When BaCuAsF [P4/nmm] is calculated with PET-MAD-S 1.6 (machine-learned potential), the cell volume per atom is 20.5 Å³/atom.
When ZrSn2PtSe8 [P2/m] (at 3 GPa) is calculated with rev-vdW-DF2, the cell volume per atom is 23.4 Å³/atom.
When C2N2O6S2 [C2/c] (at 1.5 GPa) is calculated with HSE06+D3(BJ), the cell volume per atom is 12.0 Å³/atom.
We ran HSE06 on Na3InCl6 [No. 146] and found that its cell volume per atom is 25.5 Å³/atom.
We ran HSE06 on TiCu4Cd [No. 216] and found that its cell volume per atom is 13.9 Å³/atom.
When ZrN [P63/mmc] is calculated with r2SCAN, the cell volume per atom is 12.1 Å³/atom. In the lab, ZrN (Fm-3m) shows a volume of 11.99 Å³/atom (diffraction).
We ran optB88-vdW on C5H9NO3S [P1] (at 3 GPa) and found that its cell volume per atom is 8.0 Å³/atom. In the lab, C5H9NO3S (P1) at ambient pressure shows a volume of 9.70 Å³/atom (298 K, diffraction).
When La2Ni4Sb2CN [No. 12] (+0.75% uniaxial strain parallel to [010]) is calculated with HSE06, the cell volume per atom is 16.5 Å³/atom.
We ran PET-OMat-S (machine-learned potential) on SrAuP [No. 187] and found that its cell volume per atom is 23.7 Å³/atom.
When Ta [Fm-3m] is calculated with PBEsol, the cell volume per atom is 18.2 Å³/atom. As measured, Ta (P-421m) has a volume of 18.41 Å³/atom (diffraction).
We ran PET-MAD-S 1.6 (machine-learned potential) on CaAg2Se4 [No. 88] (under 3 GPa) (remark: doubtful: it relaxed to a cell whose proportions differ from the given one's by over 8%) and found that its cell volume per atom is 23.6 Å³/atom.
We ran PBEsol on TiCo4Ge3 [No. 139] and found that its cell volume per atom is 11.9 Å³/atom.